Ca₃SiO (Imma, #74) by M06-SX → calculated band gap 0.67 eV; vs observed: band gap 0.87 eV (powder, diffuse reflectance)
BaCuGa₂ (Cmcm, #63), (001) facet, thickness t = 3.5 Å by HSE06 → work function 3.61 eV